- rhombohedral lithium platinum aluminum oxide (LiPt2AlO6) (R3): r2SCAN+rVV10 total magnetic moment per atom 0.00 μB per atom
- Au2TlP2 (Cmcm): r2SCAN width of the central 80% of the occupied Au d states 3.14 eV
- rhombohedral nickel hafnium fluoride (NiHfF6) (R-3), element: Ni: PBEsol+U+V average linear-response Hubbard U 8.15 eV, linear-response inter-site V averaged over the ligands 1.15 eV, d character of the VBM (PBEsol+U+V) 18 %
- rhombohedral rubidium yttrium chloride (Rb3YCl6) (R-3c): HSE06 total magnetic moment per atom 0.00 μB per atom
- Li4Fe2O7(O2) (P1): PBE largest local moment 1.17 Bohr magnetons, magnetization 0.00 T, energy advantage of parallel spin alignment over the best alternative arrangement -19 meV per magnetic atom
- CoICl (Cc): r2SCAN+U computed energy gap 2.61 eV
- rhombohedral manganese vanadium oxide (MnV4O5) (R-3m): r2SCAN+U total magnetic moment per atom 0.00 μB per atom
- orthorhombic uranium chromium boride (UCr2B6) (Immm): r2SCAN K0 250 GPa
- orthorhombic barium dysprosium oxide (BaDy2O4) (Pnma): r2SCAN (remark: 4f moments left out) total magnetic moment per atom 0.00 μB per atom
- trigonal NaLi3(SO4)2 (P-3): HSE06 computed Eg (direct) 7.95 eV, ρ_calc 2.62 g/cm3, energy above the convex hull of competing phases 44 meV atom⁻¹
- tetragonal rubidium nickel manganese chloride (Rb2NiMnCl6) (P4/mmm): r2SCAN+U fit to orders, Monte Carlo T_N from exchange constants fitted to spin-configuration energies 214 K
- T1-phase NaNbO3 (Cmcm): PBE mean atomic volume 12.1 Å^3/atom [observed: NaNbO3 (Pbcm): volume = 11.88 Å³/atom (diffraction)]